crystal & symmetry & system & functional & remark & result & observed \\
\hline
strontium metatantalate & C2/m, #12 & - & r2SCAN & - & volume 14.7 Å³/atom & SrTa2O6 (Pnma): volume = 13.12 Å³/atom (diffraction) \\
SnP2S6 & R3, #146 & - & r2SCAN and r2SCAN+rVV10 & signs depend on the cell's orientation & electrons' part of the Pockels coefficient (r33) 2.75 pm/V; electrons' part of the Pockels coefficient (r22) -2.08 pm/V; electrons' part of the Pockels coefficient (r11) -0.12 pm/V; electrons' part of the Pockels coefficient (r51) -0.09 pm/V; electrons' part of the Pockels coefficient (r13) -0.06 pm/V; electrons' part of the Pockels coefficient (r41) 0.00 pm/V & - \\
wolframite-type MnMoO4 & P2/c & - & r2SCAN+U and HSE06 & - & highest polar longitudinal frequency 875 cm-1 & - \\
GaF3 & Cmcm & electrons & HSE06 with spin–orbit coupling & - & highest power factor over relaxation time (300 K) 3.0 ×10¹⁰ W/(m K² s); highest power factor over relaxation time (600 K) 8.3 ×10¹⁰ W/(m K² s); highest power factor over relaxation time (900 K) 15 ×10¹⁰ W/(m K² s) & - \\